* rock-salt PbTe (001) surface (space group Fm-3m), 9.6-Å-thick slab: PBEsol computed smallest direct gap 0.752 eV [measured: bulk PbTe (rocksalt, Fm-3m): smallest direct gap 0.32 eV (300 K, direct)]
* BP (space group P63/mmc), two-dimensional (2D) nanosheet, 1-layer slab: r²SCAN computed smallest direct gap 1.099 eV [measured: BP (F-43m): smallest direct gap 4.25 eV (film, photo- and electroreflectance)]
* SnGe2Se2Te (11-20) surface (space group P3m1), 4.2-Å-thick slab: PBE computed smallest direct gap 1.182 eV
* PtS2 (space group P-3m1), two-dimensional (2D) nanosheet, number of layers: 4: PBE+D3(BJ) computed smallest direct gap 1.000 eV